{"compound": "Sc₂GeO₅", "space_group": "Cmcm", "method": "HSE06", "theoretical direct band gap [eV]": 5.49}
{"compound": "ZrGe8Si3Se24", "space_group": "P1", "method": "HSE06", "theoretical direct band gap [eV]": 2.36}
{"compound": "Bi₄Sb₃Br₂₁", "space_group": "R3̄", "method": "HSE06", "theoretical direct band gap [eV]": 3.21, "theoretical Eg (with SOC) [eV]": 2.46}
{"compound": "CuAgBaSe₂", "space_group": "Pnma", "method": "HSE06", "theoretical direct band gap [eV]": 1.14, "theoretical Eg (with SOC) [eV]": 1.09}
{"compound": "ZnS", "space_group": "Pa3̄", "method": "HSE06", "theoretical direct band gap [eV]": 2.37, "measured": "ZnS (F-43m): band gap 3.7 eV (295 K, optical transmission)"}
{"compound": "ZnThAsN", "space_group": "R3̄m", "method": "HSE06", "theoretical direct band gap [eV]": 1.50, "theoretical Eg (with SOC) [eV]": 1.26}
{"compound": "Pa₂Sr₂O₇", "space_group": "Fd3̄m", "method": "HSE06", "theoretical direct band gap [eV]": 2.94}
{"compound": "TaBO₄", "space_group": "I4₁/amd", "method": "HSE06", "theoretical direct band gap [eV]": 5.29}
{"compound": "Ta₄Zn₃Mg₅O₁₈", "space_group": "P3", "method": "HSE06", "theoretical direct band gap [eV]": 5.43, "theoretical Eg (with SOC) [eV]": 5.39}
{"compound": "VCuKRbSe₄", "space_group": "C2/c", "method": "HSE06", "theoretical direct band gap [eV]": 2.15}
{"compound": "CsY2AgSe4", "space_group": "Cmcm", "method": "HSE06", "theoretical direct band gap [eV]": 2.22, "theoretical Eg (with SOC) [eV]": 1.96}
{"compound": "BeZn₂CdTe₄", "space_group": "I4̄", "method": "r2SCAN+rVV10", "theoretical direct band gap [eV]": 2.04}
{"compound": "Ge₂NbOF₇", "space_group": "P2₁", "method": "HSE06", "theoretical direct band gap [eV]": 4.58, "theoretical Eg (with SOC) [eV]": 4.55}
{"compound": "TaTiKO₅", "space_group": "Pnma", "method": "HSE06", "theoretical direct band gap [eV]": 4.92}
{"compound": "ZnLiAsO₄", "space_group": "Pnma", "method": "HSE06", "theoretical direct band gap [eV]": 4.81, "theoretical Eg (with SOC) [eV]": 4.81}
{"compound": "Be₂ZnS₃", "space_group": "Fdd2", "method": "HSE06", "theoretical direct band gap [eV]": 4.09, "mass per unit volume [g/cm^3]": 3.11, "signed distance to the hull of all other phases (positive above) [meV/atom]": 25}